## (H3O)NH4Ge2Cl6 (R3)
r2SCAN+rVV10 results
volume: 16.7 Å³ per atom

## Bi3SbTe2 (C2/c), (1 0 -1) surface plane
r2SCAN+rVV10 results
γ_surf: 0.36 J/m2

## LuMnB2 (Pnma)
r²SCAN results
ΔEf: -0.54 eV per atom

## Cs2BaSn2O6 (I4/mmm)
r²SCAN results
net magnetization: 0.00 μB per atom

## Sm2CoHfO6 (P2_1/c)
r2SCAN+U+rVV10 results
bulk elastic modulus: 175 GPa

## ilmenite-type manganese metagermanate (R-3)
r2SCAN+U+rVV10 results
ΔEf: -2.00 eV per atom

## TlLa4AlTiTa4O20 (P21)
r²SCAN results
degree of flatness of the equilibrium particle shape: 2.15
percentage area of the main crystallographic form in the equilibrium habit: 53 %
mean specific surface energy of the Wulff polyhedron: 0.80 J/m2

## KTh2Ga2Ge2N2 (R-3m)
r2SCAN+rVV10 results
remark: the magnetic order is undecided
net magnetization: 0.04 μB per atom

## Pt7Sn3 (C2/m)
r²SCAN results
shear modulus: 53 GPa
Young's modulus E: 145 GPa

## CuGe2 (Fm-3m)
r²SCAN results
ΔEf: 0.21 eV per atom

## CsNdTe2 (Fd-3m), (100) surface
band alignment in G0W0 (on r2SCAN's bands) results
remark: 4f levels left out
quasiparticle ionisation energy (IE) from G_0W_0: 5.30 eV
electron affinity χ of the lowest-energy surface from G_0W_0: 2.96 eV

## barium iridate (BaIrO3) (P6_3cm)
r²SCAN results
highest magnetic moment on any atom: 0.20 μB
Js: 0.02 T
absolute DOS spin polarization at EF: 18 %
experiment: BaIrO3 (9R, C2/m): saturation moment per atom 0.006 μB (single crystal, weak ferromagnetism, approximate, below Tc)

## Nb3WSe8 (P6_3/mmc), (0001) surface plane
vdW-DF-cx results
work function: 5.64 eV

## Pb2CdW6S14Cl14 (R-3)
HSE06+D3 results
net magnetization: 0.00 μB per atom

## PdSe (P42/m)
r2SCAN+rVV10 results
volume: 19.8 Å³ per atom
experiment: PdSe (P42/mbc): volume 19.50 Å³/atom (153 K, diffraction)

## Mg3Sc7N9 (Amm2)
r²SCAN results
mass per unit volume: 3.81 g/cc
formation energy with respect to competing phases: 123 meV per atom
cohesive energy: 5.75 eV per atom